Computed values

Within HSE06, perovskite-type RbNbO3 (Amm2) (-4.5% biaxial strain in the (001) plane) is found to have a computed lowest direct bandgap of 4.319 eV.
Within HSE06@PBE, Ta2O5 (Pbam) is found to have a computed lowest direct bandgap of 4.827 eV. As measured, Ta2O5 (Amm2) has a band gap of 4.0 eV (powder, diffuse reflectance).
Within LAK, trigonal Sc3BN4 (P3m1) is found to have a computed lowest direct bandgap of 2.287 eV.
Within HSE06, trigonal HfZrS4 (P-3m1) is found to have a computed lowest direct bandgap of 2.312 eV.
Within HSE06, rhombohedral Mg2PCl (R3m) is found to have a computed lowest direct bandgap of 1.003 eV.
1T-hafnium(IV) selenide (ε_biax = +3% in the (0001) plane) was studied in optB88-vdW, where its computed lowest direct bandgap equals 1.212 eV. Experiment gives unstrained HfSe2 (1T, P-3m1) a smallest direct gap of 2.02 eV (reflectivity).
Ba3TiO5 (I4/mcm) (at 4 GPa) was studied in HSE06, where its computed lowest direct bandgap equals 4.029 eV.
Within PBE, trigonal InGaAlN3 (P3m1) (+2.25% biaxial strain parallel to (0001), zero out-of-plane strain) is found to have a computed lowest direct bandgap of 0.611 eV.
cubic lithium hydride (LiH) (Fm-3m) (applied [110]–[001] shear of +3.6%) was studied in PBEsol, where its computed lowest direct bandgap equals 2.720 eV.
Within HSE06, monoclinic scandium orthotantalate (ScTaO4) (P2_1) (same cell size and shape as YTaO4) is found to have a computed lowest direct bandgap of 4.904 eV.
Within PBE0, Li4AuCuSb2 (R3m) (+3% biaxial strain in the (0001) plane) is found to have a computed lowest direct bandgap of 0.934 eV.
Within HSE06@PBE, monoclinic Ga2GeSiO7 (Cm) is found to have a computed lowest direct bandgap of 4.233 eV.
monoclinic Mo4S3Te5 (Cm) was studied in LDA, where its computed lowest direct bandgap equals 0.262 eV.
Within PBEsol, tetragonal thallium monosulfide (I4/mcm) (remark: doubtful: the gap is so narrow that the bands may be crossed or inverted) is found to have a computed lowest direct bandgap of 0.584 eV. In the lab, TlS (α-NaFeO2 type, R-3m) shows an optical gap of 1.0 eV (normal conditions, approximate, optical absorption).
Within GLLB-SC, tetragonal Pb2HfTiO6 (P4mm) (ε_biax = +3% in the (001) plane) is found to have a computed lowest direct bandgap of 4.330 eV.
α-aluminum trihydride (ε_biax = -0.8% in the (0001) plane) was studied in HSEsol, where its computed lowest direct bandgap equals 3.248 eV. As measured, unstrained AlH3 (R-3c) has an optical gap of 3.72 eV (powder, UV-vis diffuse reflectance absorption edge).